{"formula": "marcasite lithium superoxide(101)", "sg": "No. 58", "xc": "r2SCAN", "ionization energy [eV]": 4.56}
{"formula": "Bi(IO3)(SO4)", "sg": "P21/c", "xc": "r2SCAN+rVV10", "volumetric mass density [g/cm^3]": 6.08, "decomposition energy (negative if stable) [meV atom⁻¹]": 11, "E_coh [eV atom⁻¹]": 3.83}
{"formula": "SiAs (silicon arsenide)", "sg": "No. 160", "xc": "HSE06", "theoretical E_g [eV]": 0.88, "experiment": "SiAs (C2/m): band gap = 1.45 eV (powder, diffuse reflectance)"}
{"formula": "LuInS2", "sg": "No. 166", "case": "temperature: 300, bands: hse06, carriers: electrons, doping: 19", "xc": "strained cells' stresses (r2SCAN+rVV10)", "longitudinal elastic stiffness given to AMSET [GPa]": 91}
{"formula": "FeZnGa2", "sg": "No. 136", "xc": "a learned potential, on a structure that the potential relaxed and DFT didn't", "MLIP-relaxed volume (no DFT relaxation) [Å³ per atom]": 15.69, "energy of formation ΔE_f from a machine-learned interatomic potential at the geometry optimized with that potential rather than DFT [eV atom⁻¹]": -0.127, "machine-learned force field energy above the hull of competing phases (MLFF-optimised geometry, not optimised by DFT) [meV atom⁻¹]": 41}
{"formula": "Rb4SnO4(110)", "sg": "No. 19", "xc": "r2SCAN", "specific surface energy [J/m2]": 0.26}
{"formula": "monoclinic BaIrO3", "sg": "C2/m", "xc": "r2SCAN", "atomic volume [Å³ per atom]": 14.0, "experiment": "BaIrO3 (Pm-3m): volume = 13.79 Å³/atom (diffraction)"}
{"formula": "Cu3PSe2S2", "sg": "No. 31", "xc": "r2SCAN+rVV10", "atomic volume [Å³ per atom]": 18.4}
{"formula": "Mg4HgCd2ZnSb16", "sg": "I222", "case": "temperature: 600, bands: hse06, carriers: holes, doping: 19", "xc": "r2SCAN's bands fitted to HSE06's (with spin-orbit coupling)", "bandgap of the input band structure (HSE06 with SOC) [eV]": 0.87}
{"formula": "HfTaCAs", "sg": "No. 186", "xc": "r2SCAN", "atomic volume [Å³ per atom]": 14.9}
{"formula": "AgCuHgZnBr6", "sg": "No. 3", "xc": "r2SCAN+rVV10", "volumetric mass density [g/cm^3]": 5.33, "decomposition energy (negative if stable) [meV atom⁻¹]": 40, "E_coh [eV atom⁻¹]": 2.45}
{"formula": "Pb3O4 (red lead)", "sg": "No. 135", "xc": "r2SCAN", "lattice thermal conductivity along the a axis at 300 K from the Boltzmann transport equation with r2SCAN [W m-1 K-1]": 1.39, "lattice thermal conductivity along the b axis at 300 K (BTE, r2SCAN) [W m-1 K-1]": 1.39, "κ_L along c at 300 K (r2SCAN-BTE) [W m-1 K-1]": 2.18, "cutoff MFP giving half of the total lattice thermal conductivity at 300 K by the BTE with the r2SCAN meta-GGA [nm]": 18.9, "average lattice thermal conductivity κ_L at 300 K without isotope scattering (Boltzmann transport equation, r2SCAN) [W m-1 K-1]": 1.66, "4-phonon to total scattering rate ratio for heat-carrying modes (phonon BTE, r2SCAN, 300 K) [%]": 22.0}
{"formula": "Mo4SiO8(110)", "sg": "No. 216", "xc": "r2SCAN", "specific surface energy [J/m2]": 1.25}
{"formula": "SrSc2O4 (strontium scandate)", "sg": "No. 63", "xc": "Boltzmann equation in the hybrid HSE06", "coherence fraction κ_C/κ_L at 300 K (HSE06, BTE) [%]": 5.42, "highest-to-lowest directional ratio of lattice thermal conductivity κ_l at 300 K obtained by solving the BTE with HSE06": 1.61, "HSE06-BTE phonon thermal conductivity at 300 K, minimised over all directions [W m-1 K-1]": 6.65, "avg. phonon linewidth/frequency (300 K, BTE, HSE06) [%]": 2.05, "orientation-averaged phonon thermal conductivity at 300 K calculated with the HSE06 hybrid functional [W m-1 K-1]": 8.29}
{"formula": "Ta4C3", "sg": "No. 160", "xc": "r2SCAN", "modulus of elasticity in shear [GPa]": 174, "Young's modulus of elasticity [GPa]": 436}
{"formula": "HfTaZnGa4Si", "sg": "No. 25", "xc": "r2SCAN", "bulk modulus B [GPa]": 132}